Comparing methods with experiment: lattice constant c

Cs2NaGaF6 (R-3m). Measurements give 30.19 Å (12L elpasolite, Cs2NaCrF6 type). Calculations give 30.51 Å with DFT-HSE06 and 30.17 Å with DFT-r2SCAN.

Co2Sn (P63/mmc). In the lab it is 5.18 Å (diffraction). Calculations give 5.129 Å with DFT-r2SCAN.

HgI (I4/mmm). In the lab it is 11.6 Å (moschelite), 11.633 Å (diffraction) and 11.61 Å (tetragonal). Calculations give 15.71 Å with rVV10 and 11.7 Å with HSE06+D3.

GdCo4B (P6/mmm). In the lab it is 6.892 Å (CeCo4B type, 298 K) and 6.879 Å (CeCo4B type, 298 K). Calculations give 6.824 Å with PBE+U and 6.743 Å with DFT-PBEsol.

LiSrN (P42/mmc). Measurements give 7.085 Å. Calculations give 7.094 Å with DFT-PBE and 7.052 Å with DFT-r2SCAN.

Mo6SnSe8 Chevrel phase. In the lab it is 11.83 Å (rhombohedral, hexagonal axes). Calculations give 11.94 Å with DFT-r2SCAN.

tetragonal TiRh. In the lab it is 3.354 Å (diffraction), 3.36 Å (tetragonally distorted CsCl type) and 3.35 Å (diffraction). Calculations give 3.378 Å with DFT-PBEsol, 3.412 Å with BEEF-vdW, 3.434 Å with PBE0, 3.376 Å with r2SCAN+D3, 3.4 Å with DFT-HSE06, 3.4 Å with rev-vdW-DF2, 3.408 Å with DFT-PBE and 3.4 Å with DFT-r2SCAN.

KPd2O3 (R-3m). Experiment gives 18.777 Å (293 K, diffraction). Calculations give 18.38 Å with DFT-r2SCAN, 18.56 Å with DFT-PBE and 18.19 Å with DFT-PBEsol.

DyCuPb (P63mc). Experiment gives 7.345 Å (X-ray diffraction). Calculations give 7.331 Å with DFT-PBEsol.

bromide of Millon's base (Hg2NBr). In the lab it is 11.19 Å (diffraction) and 11.26 Å (diffraction). Calculations give 11.3 Å with DFT-r2SCAN and 11.3 Å with DFT-HSE06.

CsGdS2 (P63/mmc). Measurements give 16.014 Å (293 K, diffraction) and 16.022 Å. Calculations give 15.82 Å with DFT-PBEsol.

alpha-VSO5. Measurements give 4.101 Å (diffraction). Calculations give 3.992 Å with DFT-r2SCAN.